Computed values

According to PET-MAD-S 1.6 (machine-learned potential), ordered CuGeS0.5Se1.5 (Cmmm) has a heat of formation of -0.08 eV per atom. At the DFT (LDA) level, bismuth telluride (Bi2Te3) (P-3m1) (-2% biaxial strain in the (0001) plane) shows an effective mass of electrons of 0.11 mₑ. Measurements on unstrained Bi2Te3 (tetradymite, R-3m) find an electron mass of 0.58 m_e (density-of-states). According to DFT-r2SCAN, In3SnBi (P21/m) has a heat of formation of 0.06 eV per atom. According to MS1, BaBiCuTe2Se (Cmc21) (remark: doubtful: it includes the strain energy of another functional's geometry) has a heat of formation of -0.77 eV per atom. According to r2SCAN+D3(BJ), selenium (Se) (C2/m) (remark: doubtful) has a lattice parameter a of 5.235 angstrom and a unit-cell parameter c of 4.069 angstrom. At the r2SCAN+rVV10 level, MnTe2 (C2/m) shows a net spin moment of 1.05 μB/atom. According to DFT-HSE06, MgCdSn2O6 (R3) has a calculated band gap of 3.51 eV. According to DFT-PBEsol, tetragonal TaRu (+1.5% uniaxial strain along [001]) has an average volume per atom of 15.6 A^3/atom. In experiments on unstrained TaRu (P4/mmm), the volume is 15.96 Å³/atom (diffraction). According to v2-sregTM, MoNbGe2 (P-6m2) (at 5 GPa) has a near-Fermi-level density of states (DOS, window half-width ≈ 0.2 eV) of 1.279 states/eV per atom and a mean Fermi velocity ⟨vF⟩ of 2.721 10⁵ m/s. At the HLE17 level, Al3Ga3N5As (P3m1) shows a calculated band gap of 0.00 eV. According to DFT-PBEsol, Nb5WC3N3 (P3m1) (-1.5% biaxial strain in the (10-10) plane) has a near-Fermi-level density of states (DOS, window half-width ≈ 0.4 eV) of 0.371 states/eV per atom, an E_strained − E_unstrained of 11.34 meV atom⁻¹ and an average in-plane stress (σxx + σyy)/2 (tensile > 0) of -11.23 GPa. At the DFT-PBEsol level, ordered Fe3Al0.75Ga0.25 (Imm2) (spins ferromagnetic) shows an average volume per atom of 11.6 A^3/atom. At the DFT-HSE06 level, BaCu2SnGe (I4mm) (+2.4% biaxial strain in the (001) plane, other dimensions held) shows a near-Fermi-level density of states (DOS, window half-width ≈ 0.2 eV) of 0.349 states/eV per atom, an E_strained − E_unstrained of 10.84 meV atom⁻¹ and an average in-plane stress (σxx + σyy)/2 (tensile > 0) of 3.063 GPa. According to GAM, SnSi5 (R32) has an average volume per atom of 22.1 A^3/atom. According to r2SCAN+D3(BJ), nitrous oxide (N2O) (Pnma) (at 8 GPa) has an average volume per atom of 10.7 A^3/atom. According to MACE-MPA-0 (machine-learned potential), KLa2NbO6 (R3) has an arithmetic mean of the Voigt and Reuss shear moduli of 33.79 GPa, a Hill-averaged Young's modulus of 88.06 GPa, an elastic tensor component C11 of 158.3 GPa, an elastic tensor component C12 of 84.50 GPa, an elastic tensor component C13 of 36.15 GPa and an elastic tensor component C33 of 89.90 GPa.